First-principles data

tetragonal ZrHg in #123 by rev-vdW-DF2 => volume 21.0 Å³/atom [measured: volume = 20.65 Å³/atom (diffraction)]
Mn2Ni5Ge in Pbam by r2SCAN => volume 11.6 Å³/atom
In2Ga4O9 in P-3c1 by r2SCAN => volume 10.7 Å³/atom
KBiCu2S3 in P-1 by r2SCAN => volume 22.4 Å³/atom
tetragonal YNi4P2 in #136 by r2SCAN => volume 12.7 Å³/atom
monoclinic La2N2S in #15 by r2SCAN+rVV10 => volume 18.9 Å³/atom
orthorhombic YScSe3 in #62 by r2SCAN+rVV10 => volume 24.0 Å³/atom
Hg3BeS4 in I-42m by HSE06 => volume 22.3 Å³/atom
rhombohedral Zn2TeS in #160 by r2SCAN+rVV10 => volume 23.6 Å³/atom
L12 MnPt3 in #221 by r2SCAN => volume 14.9 Å³/atom [measured: volume = 14.80 Å³/atom (diffraction)]
monoclinic antimony phosphate (SbPO4) in #14 by vdW-DF-cx => volume 13.4 Å³/atom
tetragonal Mg2CdO3 in #139 by r2SCAN+rVV10 => volume 10.8 Å³/atom
rhombohedral BaCa2(AsO4)2 in #148 by HSE06 => volume 13.6 Å³/atom
monoclinic Ag2HgSnTeSe3 in #8 by optB86b-vdW => volume 29.4 Å³/atom
hexagonal Y6MnTe2 in #189 by r2SCAN => volume 27.9 Å³/atom
monoclinic AgMg2InSe4 in #8 by r2SCAN => volume 27.1 Å³/atom
monoclinic Li4BeCl6 in #9 by r2SCAN+rVV10 => volume 19.7 Å³/atom
monoclinic pentavanadium octasulfide (V5S8) in #12 by r2SCAN+rVV10 => volume 17.1 Å³/atom
ScAlO3 perovskite in Pnma by r2SCAN => volume 9.3 Å³/atom [measured: volume = 9.30 Å³/atom (283 K, diffraction)]
rhombohedral Ag3PbF6 in #148 by r2SCAN => volume 17.0 Å³/atom
NaZn2GaTe4 in I-42m by r2SCAN => volume 31.2 Å³/atom
rhombohedral Sr3CaGe8 in #155 by r2SCAN => volume 25.1 Å³/atom
trigonal CaMg2Bi2 in #164 by r2SCAN+rVV10 => volume 29.6 Å³/atom [measured: volume = 29.76 Å³/atom (diffraction)]
zinc-blende iron mononitride in #216 by PBEsol => volume 9.1 Å³/atom [measured: volume = 9.99 Å³/atom (diffraction)]